Simulation summary

| formula | symmetry | case | experiment | theory | remark | V/N [Å^3/atom] |
|---|---|---|---|---|---|---|
| MnRh2Pd6 | C2/m | - | - | r²SCAN | not the ground state; doubtful | 14.7 |
| Hf3S4Te2 | P3m1 | - | - | rev-vdW-DF2 | - | 24.5 |
| ZrCo5 | F-43m | - | - | MACE-MPA-0 (machine-learned potential) | - | 12.8 |
| Rb3KIn4Sb4H4 | R3m | - | - | GGA-PBEsol | - | 29.1 |
| Hf3Ru2Ni | P4/mmm | - | - | GGA-PBEsol | - | 16.2 |
| BaAl2ZrO6 | R32 | at 6 GPa | - | SevenNet-l3i5 (machine-learned potential) | - | 10.7 |
| Co2Ga3 | P-3m1 | - | - | r²SCAN | - | 13.3 |
| ZrHfSe2Te2 | P2/m | - | - | r2SCAN+rVV10 | - | 28.4 |
| TiTaCo | Fmmm | - | - | GGA-PBEsol | - | 14.6 |
| InAlWSe6 | P-31c | - | - | GGA-PBEsol | - | 22.8 |
| Al4As3Sb | I-42m | - | - | GGA-PBEsol | - | 24.4 |
| HgCd2SSe2 | Imm2 | - | - | r²SCAN | - | 27.9 |
| HfBi2 | Pnma | - | - | r²SCAN | - | 26.5 |
| InGa2B3As6 | P3m1 | - | - | GGA-PBEsol | - | 18.7 |
| CaIn2GeO6 | R-3 | R-3-type order, 40% pairs of dissimilar atoms | - | GGA-PBEsol | - | 13.2 |
| tantalum phosphide | Fm-3m | - | - | DFT-LDA | - | 15.5 |
| diamond cubic Si | Fd-3m | - | volume 20.02 Å³/atom (300 K, diffraction) | SCC-DFTB (tight binding) | - | 20.3 |
| Pt2NiAgTi8 | P2/m | - | - | EAM (force field) | - | 16.6 |
| BaMgCu2P2 | P-3m1 | - | - | GGA-PBEsol | - | 18.2 |
| CsCl-type CuZr | - | - | - | PET-MAD-S 1.6 (machine-learned potential) | - | 17.2 |
| CsCl-type cobalt monosilicide | - | +0.5% strain applied along the [111] axis | - | GGA-PBEsol | - | 10.4 |
| Fe4Co2PdNi3 | Amm2 | - | - | r²SCAN | - | 11.6 |
| Ag2HgSnSe4 | Pmn21 | +2% uniaxial strain along [010] | unstrained Ag2HgSnSe4 (Pmn21): volume 27.13 Å³/atom (diffraction) | SOGGA | - | 27.1 |
| Ag2WBr6 | R-3 | under biaxial strain of +1.5% in the (0001) plane | - | rev-vdW-DF2 | - | 27.5 |
| C4F12O5Sb2 | C2/c | - | volume 14.76 Å³/atom (diffraction) | vdW-DF3-opt1 | - | 13.7 |
| MgZn4Se4Te | Imm2 | - | - | r²SCAN | - | 24.5 |
| C15Bi2O15W3 | P-1 | at 1 GPa | C15Bi2O15W3 (P-1) at ambient pressure: volume 17.61 Å³/atom (diffraction) | r2SCAN+rVV10 | - | 15.6 |
| Mn2B3 | Cmcm | ferromagnetic | - | GGA-PBEsol | - | 7.6 |
| La4Zr3ScBi2Sb2 | C2 | - | - | GGA-PBEsol | - | 27.8 |
| Pb3CdSSe3 | P4mm | under biaxial strain of +1% in the (001) plane | - | vdW-DF2 | - | 31.1 |
| C6H2Ga2Cl2O4 | P-1 | - | - | r2SCAN+D3(BJ) | - | 12.8 |
| W2MoCo3 | Pmm2 | under biaxial strain of +1.2% in the (010) plane | - | GGA-PBEsol | - | 12.9 |